Simulation summary

YHgO6I [P312], on the lattice of AcHgO6I; rVV10; computed minimum vertical band gap 0.698 eV
CdP2 [I4122, no. 98]; r2SCANh; computed minimum vertical band gap 2.256 eV [measured: CdP2 (P43212): band gap = 2.02 eV (single crystal, 293 K)]
wurtzite MgSe [P63mc], +2.25% uniaxial strain along [1-100]; HSE; computed minimum vertical band gap 3.550 eV; energy difference ΔE with respect to the unstrained lattice 2.025 meV/atom; uniaxial normal stress (compression negative) 1.109 GPa [measured: unstrained MgSe (zinc blende, F-43m): band gap = 4.05 eV (300 K)]
BaSrZnMoO6 [F-43m]; HSE; computed minimum vertical band gap 3.789 eV
CuAlSn2O6 [R3, no. 146], at 4 GPa; HSE (remark: doubtful); computed minimum vertical band gap 1.210 eV
TlCdRhCl6 [P312], +1% biaxial strain in the (10-10) plane; GGA-PBEsol; computed minimum vertical band gap 1.715 eV
Mg3Nb2O8 [R-3m, no. 166]; revM11; computed minimum vertical band gap 12.03 eV
AgAlSe2 [P42/m, no. 84]; evGW0@PBEsol; computed minimum vertical band gap 4.349 eV [measured: AgAlSe2 (I-42d): band gap = 2.7 eV (powder, diffuse reflectance)]